We ran r2SCAN on AgHg2BS4 (space group Pmn21) (remark: without LO-TO splitting) and found that its highest optical phonon frequency at Γ is 623 cm^-1.
We ran r2SCAN+rVV10 on C₁₆H₈Cl₂N₆NiO₄ (space group P1̄) (remark: without LO-TO splitting) and found that its highest optical phonon frequency at Γ is 3436 cm^-1.
We ran r2SCAN on LiCaMgSiN3 (space group C2/m) (remark: without LO-TO splitting) and found that its highest optical phonon frequency at Γ is 937 cm^-1.
When cubic elpasolite Cs₂NaYF₆ is calculated with r2SCAN (remark: without LO-TO splitting), the highest optical phonon frequency at Γ is 468 cm^-1. In experiments on it, the highest zone-centre phonon is 468 cm⁻¹.
When Ca₃B₂S₆ (space group C2/c) is calculated with r2SCAN (remark: without LO-TO splitting), the highest optical phonon frequency at Γ is 893 cm^-1.
When CoRhF₆ (space group P1̄) is calculated with r2SCAN+U (remark: without LO-TO splitting), the highest optical phonon frequency at Γ is 574 cm^-1.
We ran r2SCAN+rVV10 on Ba2CdBr6 (space group P21/c) (remark: without LO-TO splitting) and found that its highest optical phonon frequency at Γ is 171 cm^-1.
We ran r2SCAN on Sc₂MoO₆ (space group P4₂/mnm) (remark: without LO-TO splitting) and found that its highest optical phonon frequency at Γ is 831 cm^-1.
We ran r2SCAN+rVV10 on In2S3 (space group I41md) (remark: without LO-TO splitting) and found that its highest optical phonon frequency at Γ is 359 cm^-1. As measured, In2S3 (tetragonal defect spinel, I41/amd) has a highest zone-centre phonon of 367 cm⁻¹ (Raman scattering).
We ran r2SCAN on Tl₃(CO₃)F (space group P6₃/m) (remark: has imaginary modes; without LO-TO splitting) and found that its highest optical phonon frequency at Γ is 1378 cm^-1.
We ran r2SCAN on ordered Sn₀.₅Ge₀.₅O₂ (space group I4₁md) (remark: without LO-TO splitting) and found that its highest optical phonon frequency at Γ is 831 cm^-1.
When Cu2ZrS3 (space group C2/m) is calculated with r2SCAN (remark: has imaginary modes; without LO-TO splitting), the highest optical phonon frequency at Γ is 362 cm^-1.
We ran r2SCAN+U on PbCo₂(HPO₃)₃ (space group Cm) (remark: without LO-TO splitting) and found that its highest optical phonon frequency at Γ is 2551 cm^-1.
When delafossite CoPtO₂ is calculated with r2SCAN+U (remark: without LO-TO splitting), the highest optical phonon frequency at Γ is 745 cm^-1. When it is measured, the highest zone-centre phonon is 728 cm⁻¹ (delafossite, A1g, highest of Raman-active modes only, Raman scattering).
When PdB₂S₄O₁₆ (space group P1̄) is calculated with r2SCAN+rVV10 (remark: without LO-TO splitting), the highest optical phonon frequency at Γ is 1394 cm^-1.
When Sr2IrO5 (space group Pnma) is calculated with r2SCAN (remark: has imaginary modes; without LO-TO splitting), the highest optical phonon frequency at Γ is 769 cm^-1.
When EuPtGe3 (space group I4mm) is calculated with r2SCAN (remark: without LO-TO splitting), the highest optical phonon frequency at Γ is 232 cm^-1.
We ran r2SCAN on CaGaB₃O₇ (space group Cmme) (remark: without LO-TO splitting) and found that its highest optical phonon frequency at Γ is 1210 cm^-1.
We ran r2SCAN on InOF (space group Fddd) (remark: has imaginary modes; without LO-TO splitting) and found that its highest optical phonon frequency at Γ is 612 cm^-1.
When pyrochlore Dy₂Ti₂O₇ is calculated with r2SCAN (remark: without LO-TO splitting), the highest optical phonon frequency at Γ is 786 cm^-1.
We ran r2SCAN on β-Ta (space group P4̄2₁m) (remark: without LO-TO splitting) and found that its highest optical phonon frequency at Γ is 234 cm^-1.
When Sr₂GeSe₂S₂ (space group P2₁/m) is calculated with r2SCAN+rVV10 (remark: without LO-TO splitting), the highest optical phonon frequency at Γ is 408 cm^-1.
When KNa₂BO₃ (space group Pmmn) is calculated with r2SCAN (remark: without LO-TO splitting), the highest optical phonon frequency at Γ is 1255 cm^-1.
We ran r2SCAN+rVV10 on AsSe (space group P3̄m1) (remark: has imaginary modes; without LO-TO splitting) and found that its highest optical phonon frequency at Γ is 284 cm^-1. Experiment gives AsSe (P21/c) a highest zone-centre phonon of 253 cm⁻¹ (far-infrared spectrum).